S$_7$SeSn$_2$V$_2$ (space group Cm, monoclinic), ferromagnetic configuration
functional: PBE
lattice parameter a: 12.34 angstrom
cell length b: 7.722 angstrom
unit cell dimension c: 6.701 angstrom
mass density: 3.940 g/cc
mean nearest-neighbour (NN) spacing: 2.391 angstrom
conventional unit cell angle β: 121.9 °

Sr4Fe4O11 (space group Cmmm), -1% uniaxial strain along [001]
functional: r2SCAN
DOS within ~0.4 eV of E$_F$: 0.193 states/eV per atom
spin polarisation of the electronic states near the Fermi level: -37.97 %
largest local magnetic moment (spin contribution): 3.826 μB
energy difference ΔE with respect to the unstrained lattice: 1.073 meV/atom
uniaxial stress σ (positive in tension): -2.638 GPa
measured: unstrained Sr4Fe4O11 (orthorhombic oxygen-vacancy-ordered perovskite, Cmmm): ordered moment 3.55 μB (powder, for Fe, neutron diffraction)

Fe$_7$W (space group Im$\bar{3}$m, cubic)
functional: WC
DOS within ~0.2 eV of E$_F$: 0.602 states/eV per atom
spin polarisation of the electronic states near the Fermi level: 8.86 %
largest local magnetic moment (spin contribution): 2.412 μB

BiO$_{10}$TaV$_2$ (space group Pm, monoclinic), P = 2 GPa
functional: PBE
V/N: 13.8 Å³ per atom

AsCa$_2$Cd$_2$I$_2$Sb (space group Fmm2, orthorhombic), [001], [100] shear strain component = +3.6%
functional: PBE0@PBE
theoretical VBM–CBM gap: 2.38 eV

KNbO$_3$ (space group Pm$\bar{3}$m, cubic)
functional: BLYP
remark: doubtful
electron effective mass m*: 0.40 m₀

CdMnTe$_2$ (space group R3m, rhombohedral)
functional: PBE
remark: not the ground state; without LO-TO splitting
ω$_{max}$(Γ): 177 cm-1

Cd$_7$S$_2$Se$_5$ (space group R$\bar{3}$m, rhombohedral)
functional: PBEsol
enthalpy of formation: -0.54 eV atom⁻¹

P$_2$PbSi (space group R3m, rhombohedral)
functional: PBE+D3(BJ)
enthalpy of formation: 0.09 eV atom⁻¹

Ti2NbN3 (space group I4/mmm), +0.75% biaxial strain in the (001) plane
functional: PBEsol
DOS within ~0.2 eV of E$_F$: 0.429 states/eV per atom
energy difference ΔE with respect to the unstrained lattice: 2.414 meV/atom
average in-plane stress (tensile positive): 5.346 GPa

breathing pyrochlore Cr$_4$CuInS$_8$
functional: rSCAN
largest local magnetic moment (spin contribution): 3.055 μB
measured: ordered moment 2.54 μB (A-site ordered spinel (breathing pyrochlore), for Cr, 2 K, powder neutron diffraction)

AuCl$_6$Na$_2$Y (space group Fm$\bar{3}$m, cubic), P = 4 GPa
functional: GLLB-SC
directional harmonic mean hole mass ⟨1/m$_h$*⟩⁻¹: 0.735 m₀

Ga$_4$LaPt$_4$Y (space group P4mm, tetragonal), biaxially strained by +2% in the (001) plane
functional: PBEsol
ε$_⊥$ (normal to the (001) plane): -2.929 %

NiRu$_3$Si$_8$ (space group Cmmm, orthorhombic)
functional: PET-OMat-S (machine-learned potential)
bulk modulus B$_0$: 162 GPa

MgCuPCl (space group Pmm2), -0.75% uniaxial strain along [100]
functional: SevenNet-0 (machine-learned potential)
V/N: 21.0 Å³ per atom

ordered Ge$_{0.5}$Sn$_{0.5}$O$_2$ (space group P2$_1$/c, monoclinic), biaxially strained by -0.8% in the (001) plane
functional: PBE
remark: without LO-TO splitting
ω$_{max}$(Γ): 753 cm-1

MgO$_8$Rh$_4$Zn (space group F$\bar{4}$3m, cubic)
functional: PBE
lattice parameter a: 8.620 angstrom
mass density: 6.525 g/cc
mean nearest-neighbour (NN) spacing: 2.038 angstrom

BrF$_2$Na (space group R$\bar{3}$m, rhombohedral)
functional: PBEsol+D3(BJ)
remark: without LO-TO splitting
ω$_{max}$(Γ): 490 cm-1

ordered Sn$_{1.5}$Si$_{1.5}$N$_4$ (space group Pm, monoclinic), +2.4% biaxial (010) strain at constant perpendicular cell length
functional: PBEsol
electron effective mass m*: 0.26 m₀

ordered Mg$_{0.2}$Zn$_{0.8}$O (space group C2/m, monoclinic)
functional: MACE-MPA-0+D3(BJ) (machine-learned potential)
bulk modulus B$_0$: 185 GPa

GeSSe, atomically thin sheet, in the SnSSe lattice
functional: PBEsol
directional harmonic mean hole mass ⟨1/m$_h$*⟩⁻¹: 0.419 m₀

AlBN$_2$ (space group R3m, rhombohedral)
functional: GW (G0W0@PBE)
theoretical minimum direct band gap: 5.516 eV

O$_3$SiZn (space group C2/m, monoclinic), [010] axis strained uniaxially by +2%
functional: HSE06@PBE
theoretical VBM–CBM gap: 4.48 eV

AgIn (space group C2/m, monoclinic)
functional: PBEsol
bulk modulus B$_0$: 69 GPa

NbW2TiC4 (space group Pmm2, No. 25), P = 15 GPa
functional: PBE
DOS within ~0.2 eV of E$_F$: 0.602 states/eV per atom

rh-In$_2$O$_3$, +3.6% biaxial (0001) strain at constant perpendicular cell length
functional: PET-OMAD-S+D3(BJ) (machine-learned potential)
energy difference ΔE with respect to the unstrained lattice: 40.17 meV/atom
average in-plane stress (tensile positive): 13.10 GPa

Al$_2$As$_3$In$_2$P (space group Cm, monoclinic), [010] axis strained uniaxially by -1.6%
functional: HSE06@PBE
theoretical minimum direct band gap: 1.525 eV

Ni$_9$PdPt$_2$ (space group P4/mmm, tetragonal)
functional: SevenNet-l3i5 (machine-learned potential)
G$_{VRH}$: 69.73 GPa
aggregate Young's modulus Y (VRH): 187.1 GPa
elastic stiffness coefficient c$_{11}$: 258.9 GPa
elastic stiffness coefficient c$_{12}$: 168.0 GPa
elastic stiffness coefficient c$_{13}$: 166.1 GPa
elastic stiffness coefficient c$_{33}$: 255.7 GPa

κ-AlCCo$_3$ (space group Pm$\bar{3}$m, cubic), in the Co$_3$ZnC lattice
functional: SevenNet-0 (machine-learned potential)
polycrystalline longitudinal sound velocity: 6.768 km/s
transverse elastic wave velocity in the polycrystal: 3.361 km/s
Debye temperature Θ$_D$ from the average sound velocity: 513.6 K

C$_5$Nb$_2$Si$_3$ (space group R3m, rhombohedral)
functional: PBEsol
enthalpy of formation: -0.02 eV atom⁻¹

AsNbO$_6$Pb$_2$ (space group Pmm2, orthorhombic)
functional: PBE
electron effective mass m*: 0.36 m₀

GeHfNbSi (space group Pmmm, orthorhombic)
functional: PET-OMat-S (machine-learned potential)
enthalpy of formation: -0.34 eV atom⁻¹